Calculations on Ag1 Cl1 Co1 Cs2 I5 (Cm) with DFT-r2SCAN yield a cell volume per atom of 38.7 Å³/atom.
Calculations on NaBaSr3Ta3O12 (R-3m) with DFT-HSE06 yield a cell volume per atom of 13.6 Å³/atom.
With TM, we obtain for Al3 As1 Ga1 P1 Sb2 (Cm) a cell volume per atom of 24.9 Å³/atom.
Calculations on Co4 Cu3 Ni6 Pt1 (P1) with EAM (force field) yield a cell volume per atom of 11.3 Å³/atom.
Calculations on In3GaAl4SbAs7 (Pm) with vdW-DF2 yield a cell volume per atom of 28.6 Å³/atom.
With DFT-PBEsol, we obtain for IrRh2Co4 (Imm2) a cell volume per atom of 12.0 Å³/atom.
With BEEF-vdW, we obtain for Ca1 Mg1 O6 Ti2 (Pmn21) a cell volume per atom of 10.9 Å³/atom.
Calculations on Cd2 S1 Se4 Te1 Zn4 (Cm) with Stillinger-Weber (force field) yield a cell volume per atom of 24.9 Å³/atom.
With DFT (LDA), we obtain for Au1 Cu4 (Immm) a cell volume per atom of 12.1 Å³/atom.
Calculations on Ba1 Nb4 O6 (P4/mmm) with SevenNet-l3i5 (machine-learned potential) yield a cell volume per atom of 13.6 Å³/atom.
Calculations on Nb2WS4Se2 (Cm) with BEEF-vdW yield a cell volume per atom of 21.3 Å³/atom.
Calculations on Nb4VW3 (Cmmm) with DFT-HSE06 yield a cell volume per atom of 16.3 Å³/atom.
With DFT-PBEsol, we obtain for Hf2 Ni3 Pt3 (Pmmm) a cell volume per atom of 14.2 Å³/atom.
Calculations on Se4 Sn1 Zn2 (P-42m) with SOGGA11 yield a cell volume per atom of 29.2 Å³/atom.
With SCAN, we obtain for Y3Sc2InN6 (Pmm2) a cell volume per atom of 13.2 Å³/atom.
Calculations on Mg3 S1 Se2 (Immm) with PET-OMAD-S (machine-learned potential) yield a cell volume per atom of 19.3 Å³/atom.
With PET-OMat-S+D3(BJ) (machine-learned potential), we obtain for ordered Mg0.5Cd0.5Te (Fdd2) a cell volume per atom of 33.8 Å³/atom.
With MACE-MPA-0 (machine-learned potential), we obtain for Cd3Y3Au2Ag (P-62m) a cell volume per atom of 23.3 Å³/atom.
With PET-MAD-S 1.6 (machine-learned potential), we obtain for Zr2TiGe2 (P4/mbm) a cell volume per atom of 18.5 Å³/atom.
With MACE-MPA-0 (machine-learned potential), we obtain for titanium dioxide (TiO2) (P6222) a cell volume per atom of 20.2 Å³/atom. In experiments on TiO2 (P42/mnm), the volume is 10.38 Å³/atom (diffraction).
Calculations on Hf8Zr3TiN4 (C2/m) with DFT-PBEsol yield a cell volume per atom of 16.9 Å³/atom.
With DFT-PBEsol, we obtain for Nb5Rh (P2/m) a cell volume per atom of 16.8 Å³/atom.
With DFT-HSE06, we obtain for B7 C1 Nb4 (P-6m2) a cell volume per atom of 9.5 Å³/atom.
With DFT-r2SCAN, we obtain for Pt2 Ta3 V3 (R32) a cell volume per atom of 15.6 Å³/atom.